We ran PBEsol on the (11-20) surface of AlTaCSi (R3m) (6.1 Å film) and found that its calculated band gap is 0.00 eV.

When AlInO3 (R3c) is calculated with B3LYP, the calculated band gap is 4.47 eV.

We ran r²SCAN on a (0 0 1)-oriented surface of CdO (P4_2/mnm) (5.4 Å thick film) and found that its calculated band gap is 0.74 eV. When bulk CdO (phase not stated) is measured, the band gap is 0.84 eV (low-temperature data where available).

When In3Al2As4Sb (Cm) is calculated with HSE06+D3(BJ), the calculated band gap is 1.17 eV.

When Ga3AlP2As2 (Pm) is calculated with PBE0@PBE, the calculated band gap is 2.34 eV.

When a (11-20)-oriented surface of GaAlSb2 (R3m) (4.4 Å thick film) is calculated with HSE06@PBE, the calculated band gap is 1.73 eV.

When Si2GeO6 (C222) is calculated with r²SCAN+D3(BJ), the calculated band gap is 5.35 eV.

We ran PBEsol on a (11-20)-oriented surface of ZnSnAsSb (R3m) (4.3 Å thick film) and found that its calculated band gap is 0.62 eV.

When K4Ag2SbBi (Amm2) is calculated with HSE06, the calculated band gap is 1.50 eV.

When a (1 1 0)-oriented surface of MgAg2La (Fm-3m) (7.6 Å thick film) is calculated with revPBE, the calculated band gap is 0.00 eV.

When a free-standing 2D crystal of AgBP2S6 (C2) (N = 2 layers) is calculated with HSE06@PBE, the calculated band gap is 2.20 eV.

When a (110) film of Ca2SrPBi (about 9 Å thick (on the ordered crystal's own axes), with Sb for the outermost Bi) is calculated with HSE06, the calculated band gap is 0.82 eV.

We ran HSE06@PBE on CuPt-ordered GaAlAs2 and found that its calculated band gap is 1.32 eV.

When a (11-20)-oriented surface of PbSb2O6-type CaSb2O6 (P-31m) (10.6 Å thick film) is calculated with HSE06, the calculated band gap is 3.58 eV. Experiment gives bulk CaSb2O6 (P-31m) a band gap of 5.0 eV (powder, optical).

When a (1 1 0)-oriented surface of zinc-blende AlP (F-43m) (9.7 Å thick film) is calculated with HSE06, the calculated band gap is 1.70 eV. When bulk AlP (sphalerite, F-43m) is measured, the band gap is 2.5 eV (298 K).

When a (11-20)-oriented surface of HfZr (P-6m2) (4.8 Å thick film) is calculated with WC, the calculated band gap is 0.00 eV.

We ran HSE06 on Pb4Sn2SeSTe4 (Cm) and found that its calculated band gap is 0.82 eV.

We ran PBE0@PBE on CdTe and found that its calculated band gap is 1.97 eV. In the lab, it shows a band gap of 1.45 eV (cubic).

We ran r²SCAN+D3(BJ) on a (1 1 0)-oriented surface of body-centered tetragonal ZnO (13.7 Å thick film) and found that its calculated band gap is 1.43 eV. As measured, bulk ZnO (wurtzite, P63mc) has a band gap of 3.37 eV (bulk).

When a free-standing 2D crystal of WHfSe4 (Cm) (layer number N = 1) is calculated with r²SCAN+D3(BJ), the calculated band gap is 0.00 eV.

We ran PBEsol on rock-salt SrS and found that its calculated band gap is 2.38 eV. In experiments on it, the band gap is 4.1 eV (298 K).

When LiH (Fm-3m) is calculated with GW (G0W0@PBEsol), the calculated band gap is 4.65 eV.

We ran HSE06@PBE on a (0 1 0)-oriented surface of KLiAu2S2 (Amm2) (5.9 Å thick film) (remark: doubtful: the cells may differ in a second way, such as a distortion that only some of them made, so their differences needn't come from the stated change) and found that its calculated band gap is 2.92 eV.

When TiTaC2 (R-3m) is calculated with r²SCAN, the calculated band gap is 0.00 eV.

We ran HSEsol on a (1 1 0)-oriented surface of CdSiBi2 (I-42d) (11.5 Å thick film) and found that its calculated band gap is 0.50 eV.

We ran AM05 on ilmenite-type MgGeO3 (R-3) and found that its calculated band gap is 3.93 eV. When MgGeO3 (Pbca) is measured, the optical gap is 5.68 eV (polycrystal, 295 K, diffuse reflectance).

When a (0 0 1)-oriented surface of alpha-cristobalite-like CO2 (4.2 Å thick film) is calculated with B3LYP, the calculated band gap is 7.56 eV.

When a free-standing 2D crystal of AgP2SbSe6 (C2) (N = 2 layers) is calculated with LDA, the calculated band gap is 1.11 eV.

We ran SCAN on a free-standing 2D crystal of TaMoS4 (Pm) (N = 2 layers) and found that its calculated band gap is 0.00 eV.

We ran PBEsol on ZrHfSiO6 (P2) and found that its calculated band gap is 4.72 eV.

When InGaSc2Al2N6 (Cm) is calculated with r²SCANh, the calculated band gap is 3.45 eV.

We ran HSE06@PBE on MgCd2SeTe2 (P3m1) and found that its calculated band gap is 1.56 eV.